{"formula": "Nb2AsP", "sg": "Imm2", "case": "-1.5% uniaxial strain along [010]", "xc": "PBEsol", "average volume per atom [A^3/atom]": 16.3}
{"formula": "SiGe2P4", "sg": "P21/m", "xc": "PBE", "crystallographic density D_x [g cm⁻³]": 3.024, "mean distance to the closest neighbouring atom [Å]": 2.307, "lattice constant a [Å]": 9.910, "unit-cell edge length b [Å]": 3.800, "lattice parameter c [Å]": 9.926, "conventional unit cell angle β [°]": 119.1}
{"formula": "rock-salt PbSe", "sg": "Fm-3m", "case": "+2% (001) biaxial strain, out-of-plane dimension fixed", "xc": "PET-MAD-S 1.6 (machine-learned potential)", "remark": "without LO-TO splitting", "highest-frequency Γ mode without LO–TO splitting [cm^-1]": 40, "expt.": "unstrained PbSe (NaCl type, Fm-3m): zone-centre TO phonon = 44 cm⁻¹ (77 K)"}
{"formula": "RhCo", "sg": "P-6m2", "xc": "PW91", "remark": "doubtful: it includes the strain energy of another functional's geometry", "energy relative to the P63/mmc ordering [meV atom⁻¹]": -3.265}
{"formula": "SnZrGe2Si2N8", "sg": "Pm", "case": "-1.5% equibiaxial strain in (010)", "xc": "PET-OMAD-S (machine-learned potential)", "average volume per atom [A^3/atom]": 12.8}
{"formula": "Sn2SSe3", "sg": "P-6m2", "xc": "LDA", "remark": "doubtful: it relaxed to a cell whose proportions differ from the given one's by over 8%", "density of states within about 0.4 eV of the Fermi energy [states/eV per atom]": 0.451}
{"formula": "NaLi6BiO6", "sg": "R-3m", "xc": "PBE", "CBM effective mass [mₑ]": 0.47}
{"formula": "Ga7AlSb2As6", "sg": "R3", "xc": "PET-OMAD-S (machine-learned potential)", "remark": "without LO-TO splitting", "highest-frequency Γ mode without LO–TO splitting [cm^-1]": 311}
{"formula": "Ni2Ge", "sg": "P63/mmc", "case": "at 10 gigapascals", "xc": "PBE", "average volume per atom [A^3/atom]": 11.3}
{"formula": "La2TiFeO6", "sg": "P4/mmm", "xc": "LDA", "remark": "doubtful", "net magnetization [μ_B/atom]": 0.08}
{"formula": "fcc Co", "xc": "PBE", "density of states within about 0.2 eV of the Fermi energy [states/eV per atom]": 1.143, "Fermi-surface average of v_F [10⁵ m/s]": 3.842, "spin polarization ratio near the Fermi energy [%]": -73.20, "isotropic shear modulus μ (Hill approximation) [GPa]": 104.7, "E_Hill [GPa]": 270.2, "stiffness matrix element C11 [GPa]": 298.8, "expt.": "Young's modulus = 199.7 GPa (β (fcc), 298 K), C11 = 225 GPa (298 K); Co (P63/mmc): shear modulus = 79 GPa"}
{"formula": "LaScNb2O8", "sg": "I-4", "case": "-1.5% uniaxial strain along [001]", "xc": "PBE", "calculated minimum direct band gap [eV]": 3.525}